Ag6AsPS6 (R3), +1.2% uniaxial strain along [0001]; DFT-r2SCAN; electron effective mass: 0.48 electron masses
MgS (P6_3mc); PET-OMat-S (machine-learned potential); formation energy: -1.42 eV per atom; vs experiment: MgS (Fm-3m): formation enthalpy = -346 kJ/mol (298.15 K)
LaAlO3 (I4/mcm); DFT-HSE06; theoretical band gap: 4.94 eV; vs experiment: LaAlO3 (perovskite): band gap = 5.6 eV (d-state bandgap)
Ta2SiGe (Immm); DFT-r2SCAN; density of states within about 0.2 eV of the Fermi level: 0.439 states/eV per atom; mean Fermi velocity: 7.196 10⁵ m/s
GeSb2STe3, sheet, +1.5% uniaxial strain in its plane, at right angles to a shortest lattice vector; DFT-r2SCAN; mean distance to the nearest neighbour: 2.847 Å; height between the outermost atoms: 10.88 Å; shortest distance from S to its first shell of neighbours: 2.649 Å; longest distance from S to its first shell of neighbours: 2.826 Å; transverse strain in the plane: -0.712 %
SnSiO4 (F-43m); DFT-PBE (remark: doubtful); hole mass (harmonic mean over directions): 2.583 m_e
2H-InAs; r2SCAN+D3(BJ); volume: 28.0 Å³ per atom; vs experiment: InAs (F-43m): volume = 27.79 Å³/atom (diffraction)
Pt2Ti2GeSi3 (Pm); PET-OMat-S (machine-learned potential); lowest optical phonon at the zone centre (negative if imaginary): 79.14 cm⁻¹
1T-SnSe2 (P-3m1), +0.5% uniaxial strain along [11-20]; PBE+D3(BJ); mean transverse strain: -0.168 %
MgCdZn4O6 (P2/m), +0.8% biaxial strain in the (001) plane; HSE06@PBE; theoretical smallest direct gap: 2.660 eV
Pb3S2Se (P-3m1); SevenNet-0 (machine-learned potential); shear modulus (Hill average): 21.62 GPa; Young's modulus (Hill average): 56.21 GPa; elastic constant C11: 74.57 GPa; elastic constant C12: 28.07 GPa; elastic constant C13: 38.19 GPa; elastic constant C33: 63.39 GPa
CsLuF4 (R-3m), on the lattice of RbLuF4; PET-MAD-S 1.6 (machine-learned potential); bulk modulus: 84 GPa
CsAu3Se2 (P-3m1); MACE-MPA-0 (machine-learned potential); bulk modulus: 7 GPa
B4N3P (R-3m), +1.5% shear strain between [1-100] and [11-20]; r2SCAN+D3(BJ); energy relative to the unstrained cell: 1.500 meV/atom; shear stress: 2.881 GPa
HfZrS2Se2 (Pm); PET-OMat-S+D3(BJ) (machine-learned potential); volume: 23.0 Å³ per atom
Cs2Pb2Cl3I3 (P-4m2); DFT-PBEsol; volume: 42.5 Å³ per atom
Cu2InGaO4 (P-3m1), at 3 GPa; MACE-MPA-0 (machine-learned potential); volume: 12.6 Å³ per atom
MnCoNi2 (Pmmm); PET-OMat-S (machine-learned potential); shear modulus (Hill average): 70.81 GPa; Young's modulus (Hill average): 184.5 GPa
PbV3O4F6 (Fm-3m); PBE+U; magnetic moment: 0.21 μB per atom
Ru2GeSi (Pmc2_1); MACE-MPA-0 (machine-learned potential); lowest optical phonon at the zone centre (negative if imaginary): 83.99 cm⁻¹
Pd3Fe (Pm-3m), on the lattice of Ni3Fe; PET-OMat-S (machine-learned potential); bulk modulus: 667 GPa; vs experiment: Pd3Fe (atomically ordered cubic (Cu3Au type), Pm-3m): bulk modulus = 183 GPa (high-pressure powder neutron diffraction)
YNbCoAu (Amm2), at 3 GPa; DFT-r2SCAN; lattice constant a: 4.029 Å; lattice constant b: 3.333 Å; lattice constant c: 10.91 Å; density: 9.922 g/cm³; mean distance to the nearest neighbour: 2.641 Å; shortest distance from Co to its first shell of neighbours: 2.599 Å
wurtzite GaP; GW (G₀W₀@PBE); theoretical band gap: 2.05 eV; vs experiment: GaP (P63mc): band gap = 2.19 eV (nanostructure, film, 10 K, photoluminescence excitation)
Sn3SiC4 (P-43m), +1% biaxial strain in the (001) plane; MS2; hole mass (harmonic mean over directions): 0.501 m_e
AuAg9InGe (Pm), on the lattice of AuAg9InSn; DFT-PBE; density of states within about 0.4 eV of the Fermi level: 0.300 states/eV per atom
TiMoP (Pmn21), -1.2% biaxial strain in the (001) plane; PET-MAD-S 1.6 (machine-learned potential); volume: 14.0 Å³ per atom
SnC (P3m1); DFT-PBE; formation energy: 0.75 eV per atom
Ba3Mn2O8 (R-3m); DFT-HSE06; theoretical band gap: 3.26 eV
Ti3MoN2 (Imm2); MS2; density of states within about 0.2 eV of the Fermi level: 0.680 states/eV per atom
Ge2BiSb3Te8 (Cm); SevenNet-0 (machine-learned potential) (remark: doubtful: it includes the strain energy of another functional's geometry); formation energy: -0.04 eV per atom
GaAl3P3As (R3m), +3% uniaxial strain along [0001]; DFT-PBEsol; volume: 21.3 Å³ per atom
CuAuSn8 (C222); SevenNet-0 (machine-learned potential); formation energy: -0.04 eV per atom